formula, space group, system, observed, theory, remark, result
bromargyrite (AgBr), -, at p = 8 GPa, "AgBr (rock salt, Fm-3m) at ambient pressure: bulk modulus 40.6 GPa (single crystal, from stiffness constants)", PBEsol, -, bulk modulus 93 GPa
K3NaH4, Pm-3m, -, -, PBEsol, -, volume 20 Å³ per atom
rock-salt ScSb, -, (110) plane strained biaxially by +1%, unstrained ScSb (Fm-3m): volume 25.14 Å³/atom (diffraction), PBEsol, -, volume 25 Å³ per atom
cubic AuCs, Pm-3m, uniaxially strained by -1.2% along [001], -, PBEsol, doubtful, mean electron mass 0.22 electron masses
TiNbC2, P4/mmm, -, -, WC, -, calculated band gap 0.0 eV
alpha-Sn, Fd-3m, (001) plane strained biaxially by +4.5%, unstrained Sn (Fd-3m): volume 34.19 Å³/atom (diffraction), PET-OMAD-S (machine-learned potential), -, volume 36 Å³ per atom
blue gold (In₂Au), -, "+3% biaxial strain in (111), no Poisson relaxation", -, PBEsol, doubtful, energy relative to the unstrained cell 18.15 meV/atom
Mg2SiO4, Fd-3m, +0.8% uniaxial strain along [001], -, PET-OMAD-S (machine-learned potential), -, "energy relative to the unstrained cell 0.478 meV/atom; uniaxial stress, positive in tension 1.995 GPa"
layered LiCoO2, R-3m, -, -, HSE06, -, calculated band gap 4.2 eV
NaTl-type GaLi, -, (001) plane strained biaxially by -3%, -, r2SCAN, without LO-TO splitting, top optical phonon 386 cm⁻¹
NiAs-type RhTe, -, -, -, SevenNet-0 (machine-learned potential), -, shear modulus (Hill average) 23.39 GPa; Young's modulus (Hill average) 65.92 GPa; elastic constant C11 137.8 GPa; elastic constant C12 110.7 GPa; elastic constant C13 98.64 GPa; elastic constant C33 205.4 GPa
alpha-GeTe, R3m, -3% biaxial strain in the (0001) plane, "unstrained GeTe (R3m): Poisson's ratio 0.27 (resonant ultrasound spectroscopy at room temperature), longitudinal speed of sound 3.3 km/s (polycrystal, resonant ultrasound spectroscopy), transverse speed of sound 1.8 km/s (polycrystal, resonant ultrasound spectroscopy)", PBEsol, -, "elastic constant C44 48.96 GPa; energy relative to the unstrained cell 15.96 meV/atom; mean in-plane stress, positive in tension -3.224 GPa; Poisson's ratio (Hill average) 0.202; longitudinal speed of sound in a polycrystal 3.708 km/s; transverse speed of sound in a polycrystal 2.267 km/s"
rock-salt SrO, -, (111) plane strained biaxially by -1%, "unstrained SrO (Fm-3m): electron mass 0.77 m_e (polaron, Hall mobility)", GLLB-SC, -, mean electron mass 0.57 electron masses
rock-salt YS, Fm-3m, +1.6% biaxial strain in the (001) plane, "unstrained YS (cubic, Fm-3m): density 4.95 g/cm³ (theoretical density)", PBEsol, -, density 4.800 g/cm³; mean distance to the nearest neighbour 2.721 Å; shortest distance from S to its first shell of neighbours 2.721 Å; longest distance from S to its first shell of neighbours 2.773 Å; strain normal to the (001) plane -0.302 %
hcp Y, -, (0001) plane strained biaxially by +0.5%, -, PBEsol, -, strain normal to the (0001) plane -0.293 %
GaAs, -, uniaxially strained by +2.4% along [110], "unstrained GaAs (zincblende, F-43m): band gap 1.5 eV", GW (G0W0@PBE), -, calculated band gap 0.9 eV
trigonal Pb₃STe₂, P-3m1, -, -, PET-OMAD-S (machine-learned potential), -, elastic constant C44 39.60 GPa; Poisson's ratio (Hill average) 0.315; longitudinal speed of sound in a polycrystal 2.939 km/s; transverse speed of sound in a polycrystal 1.529 km/s; elastic Debye temperature 162.7 K
cubic Zn₂AgAu, Fm-3m, -, -, PBEsol, -, bulk modulus 130 GPa
cubic Li₂NaP, Fm-3m, -, -, PET-OMat-S (machine-learned potential), -, lowest optical phonon at the zone centre (negative if imaginary) 180.5 cm⁻¹; mean lattice thermal conductivity at 300 K 2.165 W/(m K); mean lattice thermal conductivity at 300 K with a single isotope of each element 2.189 W/(m K)
orthorhombic B₃P₂N, Imm2, -, -, HSE06@PBE, -, calculated band gap 1.5 eV
zinc-blende AlP, -, (001) plane strained biaxially by +2%, -, GFN1-xTB (tight binding), -, volume 22 Å³ per atom
Ti2CIn, P63/mmc, -, -, LDA, -, density of states within about 0.2 eV of the Fermi level 0.307 states/eV per atom
hexagonal Al₇Mg, P-6m2, -, -, PBEsol, -, bulk modulus 72 GPa
perovskite MgCNi₃, -, (001) plane strained biaxially by -3.6%, -, PET-OMat-S (machine-learned potential), -, "energy relative to the unstrained cell 36.43 meV/atom; mean in-plane stress, positive in tension -15.80 GPa"